DFT results

[DFT (PBEsol)] Pb6SSe2Te3 (space group P3m1, no. 156): volume = 39 A^3/atom
[MACE-MPA-0 (machine-learned potential)] HfCo5NiGe6 (space group Cmm2), at 15 GPa: volume = 12 A^3/atom
[MACE-MPA-0+D3(BJ) (machine-learned potential)] NaCaIn3P4 (space group P-43m, no. 215): wavenumber of the lowest-lying optical phonon at the Brillouin zone centre (negative if imaginary) = 51.88 cm-1
[SevenNet-l3i5 (machine-learned potential)] Ga5Al3As4Sb4 (space group Cm, no. 8), uniaxial strain ε = -1% along [100]: E_strained − E_unstrained = 0.585 meV per atom, uniaxial stress (+ tensile, − compressive) = -0.698 GPa
[PET-OMat-S (machine-learned potential)] HfZrCu2Si4 (space group P4mm, no. 99), (001) in-plane biaxial strain of -1%: E_strained − E_unstrained = 2.634 meV per atom, ⟨σ∥⟩ (tension positive) = -2.618 GPa
[GFN1-xTB (tight binding)] hcp Ag (space group P63/mmc): volume = 19 A^3/atom; vs experiment: volume = 17.81 Å³/atom (diffraction)
[MACE-MPA-0 (machine-learned potential)] ordered Ge2.5Si1.5C (space group R3m, no. 160), (0001) in-plane biaxial strain of +1.5%: E_strained − E_unstrained = 3.855 meV per atom, ⟨σ∥⟩ (tension positive) = 2.324 GPa
[PBE0@PBE] GaAlO3 (space group Cm, no. 8), (100) in-plane biaxial strain of +2%: theoretical minimum direct energy gap = 5.738 eV; vs experiment: GaAlO3 (alloy, R-3c): band gap = 6.45 eV (film, XPS energy-loss onset)